Simulation summary

compound  symmetry  case  theory  atomic volume [Å3/atom]  expt.
CsK3BeBi2  R3m  -  GGA-PBEsol  43  -
Ga2AlPSb2  P3m1  -1.5% uniaxial strain along [1-100]  PET-OMat-S (machine-learned potential)  27  -
antifluorite Sr2Si  -  -  GAM  36  Sr2Si (Pnma): volume = 33.35 Å³/atom (diffraction)
GaAgPtPd  I4/mmm, no. 139  (001) biaxial strain, ε = -1%  HSE  15  -